First-principles data

HSE06+D3(BJ) gives an ultrathin sheet of TaSe2 (tantalum diselenide) (parallel-stacked bilayer with Se directly above non-interfacial Se) a calculated band gap of 0.00 eV.
GGA-PBEsol predicts that HfZr2Rh3 (Immm, orthorhombic) has a density of states within about 0.4 eV of the Fermi level of 0.517 states/eV per atom.
GGA-PBEsol predicts that Sc4Zn2SeS (Amm2, orthorhombic) (1/1 superlattice) has a volume of 18.6 Å³/atom.
SG4 predicts that Au3InBiSb (Cmme, orthorhombic) (2/2 superlattice) has a density of states within about 0.4 eV of the Fermi level of 0.464 states/eV per atom.
GGA-PBEsol predicts that InSb2 (P6/mmm, hexagonal) has a volume of 26.9 Å³/atom.
PET-OMat-S (machine-learned potential) predicts that CoNiPt2 (Pmmm, orthorhombic) (2/2 superlattice) has a volume of 13.4 Å³/atom.
SevenNet-l3i5 (machine-learned potential) gives ErPS4 (I41/amd, tetragonal) a volume of 24.1 Å³/atom. When ErPS4 (I41/acd) is measured, the volume is 22.22 Å³/atom (diffraction).
GGA-PBEsol predicts that Co2PdNi3 (P3m1) has a volume of 11.2 Å³/atom.
LAK gives ScGaInAlN4 (Pm, monoclinic) (1/1 superlattice) (remark: doubtful: the cells may differ in a second way, such as a distortion that only some of them made, so their differences needn't come from the stated change) an onset of strong absorption (10 per μm) of 3.841 eV.
optPBE-vdW predicts that BaAuAs (P63/mmc, hexagonal) has a formation energy of -1.00 eV/atom.
HSE gives Nb3TaTiMo2 (R-3m, rhombohedral) (2/2 superlattice) a volume of 16.9 Å³/atom.
HSEsol gives ZrVTe4 (P-3m1, trigonal) (1/1 superlattice) a magnetic moment of 0.26 μB/atom.
r²SCAN gives LaBrClI (Pm, monoclinic) (3/3 superlattice) a formation energy of -2.39 eV/atom.
optB88-vdW predicts that Li3AgH4Se4 (P2, monoclinic) has an electron effective mass of 0.36 m_e.
r²SCAN predicts that MgTaPtAu (P4/mmm, tetragonal) (2/2 superlattice) has a density of states within about 0.4 eV of the Fermi level of 0.519 states/eV per atom.
GGA-PBEsol predicts that Ti4Fe2IrRh (P4/mmm) (1 + 1 superlattice) has a volume of 13.6 Å³/atom.
r²SCAN gives Cr10SnGe (Cmmm) (1 + 1 superlattice) a formation energy of 0.32 eV/atom.
HSE predicts that PdCuTe2Se2 (P2/m, monoclinic) (3/3 superlattice) has a density of states within about 0.4 eV of the Fermi level of 0.381 states/eV per atom.
GGA-PBEsol gives FeIr2Co (P4/mmm, tetragonal) a magnetic moment of 0.70 μB/atom.
WC gives RhPb2 (Cmce, orthorhombic) (remark: doubtful: it includes the strain energy of another functional's geometry) a formation energy of -0.03 eV/atom.
GGA-PBEsol gives CsPbAs (R3m, rhombohedral) an electron effective mass of 0.40 m_e.
LDA gives ZrSeS (R3m, rhombohedral) (4/4 superlattice) a volume of 22.7 Å³/atom.
PBEsol+D3(BJ) predicts that MgSiAsP (I212121) (1 + 1 superlattice) has an electron effective mass of 0.34 m_e.
GGA-PBEsol predicts that TiPtNiCd (I-4m2) has a lattice constant a of 3.975 Å, a lattice constant c of 7.455 Å, a density of 11.68 g/cm³, a mean distance to the nearest neighbour of 2.724 Å and a mean distance from Ti to its 12 nearest neighbours of 2.753 Å.